DFT results

Formula  Symmetry  Case  Method  Remark  Result  experiment
wurtzite InP  -  +0.75% uniaxial strain along [1-100]  WC  -  energy relative to the unstrained cell 0.369 meV/atom; uniaxial stress, positive in tension 0.664 GPa  -
TaAu2Cu  P4mm  -  DFT-HSE06  doubtful  mean Fermi velocity 5.458 10⁵ m/s  -
alpha-CsPbCl3  -  -  DFT-r2SCAN  -  lowest optical phonon at the zone centre (negative if imaginary) 12.29 cm⁻¹  -
CaZr2SO8  Cmmm  -  DFT-PBEsol  -  hole mass (harmonic mean over directions) 2.855 m_e; shear modulus (Hill average) 91.23 GPa; Young's modulus (Hill average) 236.9 GPa; Poisson's ratio (Hill average) 0.298; longitudinal speed of sound in a polycrystal 8.248 km/s  -
La3Sn  I4/mmm  -  PET-OMAD-S (machine-learned potential)  -  formation energy -0.57 eV/atom  -
Mg4GeSiO8  P3m1  on the lattice of Mg4SnSiO8  TASK  -  calculated smallest direct gap 5.769 eV  -
HfFeIrZn  F-43m  -  DFT (LDA)  -  volume 13.9 Å³/atom  -
PtPdCuSn  I-4m2  -  DFT-PBEsol  -  resistivity at 300 K 7.5 μΩ cm  -
SrMoO4  R-3m  on the lattice of SrUO4  PBEsol+U  -  calculated band gap 0.56 eV  -
Sr2ZnO3  Pnma  +2% biaxial strain in the (100) plane  MACE-MPA-0 (machine-learned potential)  -  volume 15.5 Å³/atom  -
La2Rh  Fm-3m  -  DFT-PBEsol  -  formation energy -0.42 eV/atom  -
VRh  P4/mmm  -  DFT-PBEsol  -  bulk modulus 259 GPa  -
Hg6S5Se  P3m1  -  DFT-PBEsol  without LO-TO splitting  highest zone-center phonon 280 cm-1  -
K3RbBr4  Cmmm  -  DFT-PBEsol  -  electron effective mass 0.37 m_e  -
Ag3NbS2TeSe  Cm  +2% biaxial strain in the (001) plane, other dimensions held  HISS  -  calculated smallest direct gap 2.793 eV  -
RbNa2H3  Immm  -  DFT-HSE06  -  calculated smallest direct gap 4.176 eV  -
Ca2CoPtN2  Pmmm  -  OFR2  -  density of states within about 0.4 eV of the Fermi level 0.512 states/eV per atom  -
Nb2Pt3  Immm  -  DFT-HSE06  -  formation energy -0.81 eV/atom  -
CsRbLi4I6  C2/m  -  PBEsol+D3(BJ)  -  electron effective mass 0.29 m_e  -
CsH2N  P1  -  DFT-r2SCAN  -  calculated smallest direct gap 2.450 eV  -
LaScRu  P4/nmm  -  DFT-HSE06  -  volume 23.3 Å³/atom  -
La2Ni3PdAs4  C222  -  HISS+SOC  -  density of states within about 0.4 eV of the Fermi level 0.255 states/eV per atom  -
Sc4SnO8  C2/m  -  DFT-r2SCAN  -  hole mass (harmonic mean over directions) 3.979 m_e  -
InBi  P4/nmm  +2.25% shear strain between [100] and [001]  DFT-HSE06  doubtful  density of states within about 0.2 eV of the Fermi level 0.209 states/eV per atom  -
Cs3As  Fm-3m  -  PET-OMAD-S (machine-learned potential)  without LO-TO splitting  highest zone-center phonon 81 cm-1  -
fergusonite LaNbO4  -  +2.4% biaxial strain in the (001) plane  DFT-r2SCAN  -  volume 14.3 Å³/atom  unstrained LaNbO4 (C2/c): volume = 13.95 Å³/atom (diffraction)
CaCO3  C2/m  -  DFT-r2SCAN  -  formation energy -2.40 eV/atom  CaCO3 (calcite, R-3c): formation enthalpy = -1206.9 kJ/mol
alpha-HgS  -  +1.6% biaxial strain in the (11-20) plane, other dimensions held  PBEsol+D3  -  energy relative to the unstrained cell 5.263 meV/atom; mean in-plane stress, positive in tension 2.471 GPa  -
PdPtNi2  P4/mmm  -  SevenNet-0 (machine-learned potential)  -  lowest optical phonon at the zone centre (negative if imaginary) 103.8 cm⁻¹  -
Mg2Pt4Pd2B  I4/mmm  -  PET-OMAD-S (machine-learned potential)  -  volume 14.4 Å³/atom  -
Y3Au2Ga  P4/mmm  +1.5% uniaxial strain along [100]  MACE-MPA-0 (machine-learned potential)  without LO-TO splitting  highest zone-center phonon 143 cm-1  -
SrCaNBr  R-3m  -  PET-OMAD-S+D3(BJ) (machine-learned potential)  -  elastic constant C44 38.87 GPa; Poisson's ratio (Hill average) 0.231; longitudinal speed of sound in a polycrystal 5.008 km/s; transverse speed of sound in a polycrystal 2.960 km/s; elastic Debye temperature 355.0 K  -